Simulation summary

| Formula | Symmetry | Case | Functional | Remark | Result | lab value |
|---|---|---|---|---|---|---|
| BaAg6F12 | R-3m | - | r²SCAN | - | volume 14.6 A^3/atom | - |
| Ag2MgSnS4 | I-4 | - | r²SCAN+rVV10 | - | ΔEf -0.65 eV/atom | - |
| Sr4V4O11 | Pm | - | r²SCAN+U | - | ΔEf -2.87 eV/atom | - |
| CdAlSbSe | R3m | - | a search for surface states (r²SCAN+rVV10) | - | calculated extension of empty surface states into the gap from the conduction band edge 0.00 eV; calculated energy by which filled surface states extend into the bandgap 0.00 eV; calculated energy range of the band gap covered by surface states 0.00 eV | - |
| InSbO3 | Pna2_1 | - | r²SCAN | - | calculated energy band gap 2.87 eV | - |
| TlTaS3 | Pnma | neutral S-site vacancy (VS), in the sulfur-rich limit | r²SCAN | - | energy of formation 1.35 eV | - |
| TbNiGe2 | Cmcm | - | revTPSS | - | volume 17.3 A^3/atom | volume = 17.06 Å³/atom (diffraction) |
| Nb4AlC2 | P6_3/mmc | - | r²SCAN | - | ΔEf -0.60 eV/atom | - |
| Ti2ZnN (010) | Cmcm | - | r²SCAN | on (010), next to Ti and Zn | adsorption energy ΔE_ads of H2 dissociated into neighboring fragments, calculated with r2SCAN -1.06 eV | - |
| Hf2MoTl | P4/mmm | - | r²SCAN | - | magnetic moment 0.00 μB per atom | - |
| ScPtGe | Pnma | - | r²SCAN | - | volume 17.4 A^3/atom | - |
| BiGa7Si8O28 | P1 | - | r²SCAN | - | magnetic moment 0.00 μB per atom | - |